Computed values

Compound & Space group & System & experiment & Theory & Remark & Result \\
\hline
ordered W$_{0.5}$Mo$_{0.5}$N & P$\bar{3}$m1 & - & - & PBEsol & - & density of states within about 0.2 eV of the Fermi level 0.430 states/eV per atom; mean Fermi velocity 7.470 10⁵ m/s \\
BN & F-43m & -2% biaxial strain in the (001) plane & unstrained BN (zinc blende (cubic), F-43m): highest zone-centre phonon = 1056 cm⁻¹ (Raman scattering) & CHGNet 0.3.0 (machine-learned potential) & without LO-TO splitting & highest zone-center phonon 825 cm⁻¹ \\
Br$_{3}$Ti & - & free-standing 2D crystal, both in-plane lattice constants changed by -1.5% & - & PBEsol & - & work function 4.88 eV \\
B2 RuAl & Pm-3m & +1.5% biaxial strain in the (001) plane & - & PBEsol & - & density of states within about 0.2 eV of the Fermi level 0.784 states/eV per atom; mean Fermi velocity 5.593 10⁵ m/s; energy relative to the unstrained cell 6.227 meV/atom; mean in-plane stress, positive in tension 5.051 GPa \\
tiemannite (HgSe) & - & - & a = 6.08 Å (zincblende), density = 8.21 g/cm³ (cubic, 298 K) & PBEsol & - & lattice constant a 6.146 Å; density 7.999 g/cm³; mean distance to the nearest neighbour 2.661 Å; shortest distance from Se to its first shell of neighbours 2.661 Å; longest distance from Se to its first shell of neighbours 2.661 Å \\
AlFeLa$_{2}$O$_{6}$ & P4/mmm & under an applied pressure of 12 GPa & - & PBE & - & density of states within about 0.2 eV of the Fermi level 0.245 states/eV per atom; spin polarisation near the Fermi level -57.81 % \\
NbPS$_{4}$ & I$\bar{4}$ & biaxial ε$_{∥}$ = +1%, (001) plane & - & r2SCAN & - & volume 26.1 Å³ per atom \\
Be$_{12}$Hf & I4/mmm & - & - & PBEsol & - & density of states within about 0.4 eV of the Fermi level 0.192 states/eV per atom \\
ordered NbW$_{0.5}$Mo$_{0.5}$ & Cmm2 & uniaxial strain ε = +1.6% along [100] & - & PET-MAD-S 1.6 (machine-learned potential) & - & energy relative to the unstrained cell 2.571 meV/atom; uniaxial stress, positive in tension 3.034 GPa \\
N$_{6}$Sc$_{5}$Y & P2/m & - & - & PBEsol & - & formation energy -2.03 eV per atom \\
AlN$_{2}$Y & R$\bar{3}$m & - & - & PBEsol & - & density 5.295 g/cm³; mean distance to the nearest neighbour 2.201 Å; lattice constant a 3.195 Å; lattice constant c 15.32 Å; mean distance from the Al site to its 6 nearest neighbours 2.154 Å \\
Cr$_{3}$GaO & Pm$\bar{3}$m & - & - & PBE & - & density of states within about 0.2 eV of the Fermi level 0.989 states/eV per atom \\
α-Ta & - & - & volume = 18.06 Å³/atom (diffraction) & r2SCAN & - & volume 18.1 Å³ per atom \\
Al$_{3}$AsPSb & Imm2 & - & - & PET-OMat-S (machine-learned potential) & - & bulk modulus 64 GPa \\
ordered Ga$_{1.5}$Sc$_{0.5}$BN$_{3}$ & P3m1 & - & - & rev-vdW-DF2 & - & formation energy -0.14 eV per atom \\
Al$_{7}$Co$_{2}$Cu$_{3}$Ru$_{2}$ & P4mm & under an applied pressure of 3 GPa & - & PBE & - & density of states within about 0.4 eV of the Fermi level 0.390 states/eV per atom; spin polarisation near the Fermi level 0.10 % \\